First-principles data

L10 PtFe (P4/mmm)
functional: MS2
volume per atom: 13.6 Å3/atom
experimental value: volume = 13.80 Å³/atom (diffraction)

ordered Ba$_{0.5}$Sr$_{0.5}$PtP (#164)
functional: PBEsol
volume per atom: 22.6 Å3/atom

InGaSb2 (P3m1), 2 + 2 superlattice
functional: PBEsol
volume per atom: 31.4 Å3/atom

Ti2MoWSe2S2 (P3m1), 2 + 2 superlattice
functional: PBEsol
volume per atom: 15.1 Å3/atom

ordered In$_{0.5}$Al$_{0.5}$ScO$_3$ (#146)
functional: LDA
volume per atom: 10.8 Å3/atom

La2MnCoSiGe (Pmm2), 1 + 1 superlattice
functional: PBEsol
volume per atom: 19.6 Å3/atom

Sc2TaNbO8 (Pmmm), 1 + 1 superlattice
functional: PBE
volume per atom: 12.2 Å3/atom

rutile stannic oxide (#136)
functional: r²SCAN
volume per atom: 12.1 Å3/atom
experimental value: volume = 11.97 Å³/atom (diffraction)

PtPdSi$_2$ (#26)
functional: MACE-MPA-0 (machine-learned potential)
volume per atom: 15.0 Å3/atom

VTaO$_4$ (#119)
functional: PBEsol
volume per atom: 12.1 Å3/atom

GeSi$_2$ (#141)
functional: GFN1-xTB (tight binding)
volume per atom: 22.8 Å3/atom

platinum diarsenide (#15)
functional: PBE
volume per atom: 20.8 Å3/atom
experimental value: PtAs2 (Pa-3): volume = 17.70 Å³/atom (diffraction)

ordered KCl$_{0.5}$I$_{0.5}$ (#166)
functional: PBEsol+D3(BJ)
volume per atom: 33.7 Å3/atom

molybdenum mononitride (#194)
functional: PBEsol
volume per atom: 9.8 Å3/atom
experimental value: MoN (P63mc): volume = 10.01 Å³/atom (diffraction)

simple hexagonal tin
functional: PBEsol
volume per atom: 26.8 Å3/atom
experimental value: Sn (I41/amd): volume = 27.06 Å³/atom (298 K, diffraction)

wurtzite gallium antimonide
functional: PBEsol
volume per atom: 28.5 Å3/atom